Ca₄BiBr₅ (Cmmm, no. 65) by r2SCAN+rVV10 -> volume 32.9 Å^3/atom
1T-LiTiS₂ (P3̄m1, no. 164) by r2SCAN meta-GGA -> transparency bandwidth above the lowest plasmon energy 0.64 eV, hyperbolic bandwidth 0.70 eV, C* 10, lightness in CIE L*a*b* colour space 56, color coordinate a* -6, colour coordinate b* -8
LaNiAsN (P4/nmm, no. 129) by r2SCAN meta-GGA -> net spin moment 0.00 μ_B/atom
Ag₂ZrBr₆ (P3̄1m, no. 162) by r2SCAN+rVV10 -> energy above the convex hull of competing phases 19 meV/atom
HgCd₃Se₄ (C2/m, no. 12) by r2SCAN+rVV10 (remark: without LO-TO splitting) -> top zone-centre optical mode 255 1/cm
Zn(NH₃)₂I₂ (Fmm2, no. 42) by HSE06+D3 -> formation energy -0.55 eV atom⁻¹
Ti3O3N2 (Cmcm) by DFT (PBEsol) -> net spin moment 0.00 μ_B/atom
ZrTiO₄ (Pc, no. 7) by r2SCAN, of the electrons alone, at long wavelengths -> index of refraction 2.379, optical anisotropy Δn 0.185 [expt.: ZrTiO4 (Pbcn): refractive index 2.2 (film, at 500 nm)]
CaTiOF₄ (C2/c, no. 15) by r2SCAN meta-GGA -> formation energy -3.84 eV atom⁻¹
Mo₂CuBe₃ (R3̄m, no. 166) by r2SCAN meta-GGA -> net spin moment 0.00 μ_B/atom
ZrIrSb (F-43m), temperature: 300 by Boltzmann equation in PET-MAD, on a structure that the potential relaxed and DFT didn't -> mean LTC at 300 K (phonon Boltzmann equation, machine-learned force field) 14.64 W m⁻¹ K⁻¹, κ_L along the highest-κ_L direction (BTE, MLIP, 300 K) 14.64 W m⁻¹ K⁻¹, lattice contribution to the thermal conductivity at 300 K, minimized over direction (Boltzmann equation, ML interatomic potential) 14.64 W m⁻¹ K⁻¹, κ_ph anisotropy ratio (max/min, 300 K, MLFF + BTE) 1.00, average isotopically pure lattice thermal conductivity at 300 K (BTE, machine-learning potential) 14.98 W m⁻¹ K⁻¹, avg. phonon linewidth/frequency (300 K, BTE, ML potential) 0.4 % [expt.: thermal conductivity 9.3 W/(m K) (polycrystal, 97% dense, 300 K, laser flash)]
12R-PbI₂ by HSE06+D3 -> calculated min. direct gap 2.82 eV, D_calc 6.32 g/cm^3, energy above the convex hull of competing phases -671 meV/atom [expt.: PbI2 (C6 type, P-3m1): density 6.06 g/cm³; PbI2 (P-3m1): band gap 2.3 eV]
SrZnSi (P6₃/mmc, no. 194) by r2SCAN meta-GGA -> volume 23.8 Å^3/atom
Ni₄PdInP (P4/mmm, no. 123) by r2SCAN meta-GGA -> volume 12.8 Å^3/atom
Ca(OH)F (P21/m), gap: G0W0 by the Bethe-Salpeter equation (on r2SCAN's bands, from G0W0's gap) -> calculated E_opt (lowest bright exciton, QP gap from G0W0) 7.00 eV
Rb₂PtP₂ (Cmcm, no. 63) by r2SCAN+rVV10 -> volume 28.2 Å^3/atom